First-principles data

Formula	Space group	Case	measured	Functional	Average volume per atom [A^3/atom]
rhombohedral Ni2NaS3	R-3m	-	-	r²SCAN+rVV10	17.7
orthorhombic VK3OS3	Cmc21	-	-	PBE	28.7
Lu2Os3Al	P63/mmc	no spin	-	r2SCAN	17.3
cubic NiSc2Sb2	Pn-3m	-	-	r2SCAN	21.9
orthorhombic Pt2NiFe3Cr2	Fmmm	-	-	r2SCAN	13.0
Sr3Lu2O2F8	I4/mmm	-	-	r2SCAN	14.5
orthorhombic RhYGe2	Immm	-	-	r2SCAN	18.8
monoclinic Li2FeS2O8	P21/c	-	-	r2SCAN	11.7
orthorhombic CdCu2Nd2	Cmmm	-	-	r2SCAN	23.0
orthorhombic MoNb2Zr2B4	Immm	no spin	-	r2SCAN	12.7
1T-ZrSe2	P-3m1	-	-	r²SCAN+D4	26.1
cubic WMgSrBaO6	F-43m	-	-	HSE06	12.8
hexagonal RuB	P63/mmc	-	-	r2SCAN	10.1
orthorhombic Re2ScSi2	Pmmn	-	-	r2SCAN	16.1
tetragonal ZnPmSbO	P4/nmm	-	-	r2SCAN	20.5
cubic RhScNaAs	F-43m	-	-	r²SCAN+rVV10	16.0
trigonal VMnSe2	P-3m1	-	-	r2SCAN	19.2
knebelite (FeMnSiO4)	-	-	-	r²SCAN+U	11.3
hexagonal Bi3NaCs2	P63/mmc	-	-	r²SCAN+rVV10	39.0
monoclinic LiNa4F5	C2/m	-	-	PBE	12.1
monoclinic AcK3Br6	C2/m	-	-	r²SCAN0	42.1
cubic VAlSrBaO6	F-43m	-	-	r2SCAN	11.4
cubic FeVSb	-	-	-	PBE	16.2
tetragonal TcCs2NCl5	I4mm	-	-	r²SCAN+rVV10	28.4
La3Bi	Pm-3m	-	-	PBE	32.8
zinc-blende AlP	F-43m	-	-	r²SCANh	20.5
rhombohedral Ta3MgC4	R-3m	-	-	r2SCAN	11.3
monoclinic W3Dy2O12	C2/c	-	volume 13.48 Å³/atom (diffraction)	r2SCAN	13.4
tetragonal SrLi2SiS4	I-42m	-	-	HSEsol	19.9
triclinic Li2MgC2O6	P-1	-	-	PBE0	9.4
hexagonal MoLa3Sb5	P63/mcm	no spin	-	r²SCAN+rVV10	27.2
SrNiSn2Sb	I4mm	-	-	r2SCAN	24.9